Computed values

r2SCAN gives NaLiZnSi (#216) a density of 3.24 g/cm³ and a cohesive energy of 2.30 eV/atom.
PBE gives Lu2TaOs5Si2 (#127) a formation energy of -0.48 eV per atom.
r2SCAN predicts that Pt2SnSi (#59) has a density of 12.41 g/cm³, an energy above competing phases of 32 meV/atom, a cohesive energy of 5.44 eV/atom and a states at Fermi level of 0.31 per eV per atom.
In the lab, CsTi2Cl7 (P2/c) shows a volume of 26.16 Å³/atom (diffraction). r²SCAN+rVV10 gives CsTi2Cl7 (#11) a volume of 26.1 Å³ per atom.
HSE06 predicts that Ti2SiO6 (#21) has a magnetic moment of 0.00 μB per atom.
r²SCAN+rVV10 gives RbSnI3 (Pm-3m) a density of 4.20 g/cm³, an energy above competing phases of 67 meV/atom and a cohesive energy of 2.69 eV/atom.
HSE06 under pressure (with r²SCAN+rVV10's cells and pressures) predicts that Ba2LaGaTe5 (#36) has a least direct HSE06 gap's slope with the logarithm of the volume of 1.79 eV.
r2SCAN gives Ba2GaSi3 (P6/mmm) a formation energy of -0.49 eV per atom.
In experiments on RbIO3 (Pm-3m), the volume is 18.47 Å³/atom (diffraction). r²SCAN+rVV10 predicts that rubidium iodate (#160) has a volume of 18.0 Å³ per atom.
r2SCAN predicts that K3AsF6 (C2/m) has a magnetic moment of 0.00 μB per atom.
PBE predicts that thorium monoxide (#225) has a density of 12.44 g/cm³, an energy above competing phases of 300 meV/atom, a cohesive energy of 7.31 eV/atom and a states at Fermi level of 0.43 per eV per atom.
Measurements on MnV2O4 (Fd-3m) find a density of 4.76 g/cm³ (cubic spinel, pycnometry). PBE gives cubic MnV2O4 a density of 4.81 g/cm³, an energy above competing phases of 17 meV/atom, a cohesive energy of 5.90 eV/atom and a states at Fermi level of 0.56 per eV per atom.
r²SCAN+rVV10 predicts that Pr2Br3Cl3 (#174) (remark: 4f moments left out) has a magnetic moment of 0.00 μB per atom.
r2SCAN gives Tl4Cu2Fe4O9 (#8) a magnetic moment of 0.00 μB per atom.
r²SCANh predicts that K6VAsTe3 (#186) has a computed least direct gap of 1.59 eV and a density of 2.92 g/cm³.
r2SCAN gives HfClF3 (#107) a formation energy of -3.49 eV per atom.
PBEsol predicts that KV2O2F5 (#139) has a width of the frontier d band of 1.23 eV, a strongest hopping in the frontier d bands of 0.146 eV, a dimensions in which the strong hoppings join the ions of 2 and a spread of the frontier d orbitals' levels of 0.00 eV.
r²SCAN+U predicts that Cs3NiO2(O2)2 (#15) (remark: the magnetic order is undecided) has a largest atomic moment of 0.78 μB, a magnetisation of 0.10 T and a lead of parallel spins over the best other order of -7 meV per magnetic atom.
HSE06 predicts that Ca2YSbO6 (#148) has a magnetic moment of 0.00 μB per atom.
PBE predicts that RbLu2F7 (#127) has a density of 5.85 g/cm³, an energy above competing phases of 63 meV/atom and a cohesive energy of 5.48 eV/atom.
HSE06 predicts that AlGeS (R-3m) has a computed band gap of 0.95 eV.
r2SCAN predicts that rubidium indium diselenide (#140) has an electronic permittivity by r2SCAN of 5.15.
PBE gives Nb2SiB (#166) a magnetic moment of 0.00 μB per atom.
r²SCAN+rVV10 predicts that Sr4TeS3 (#166) has a volume of 29.5 Å³ per atom.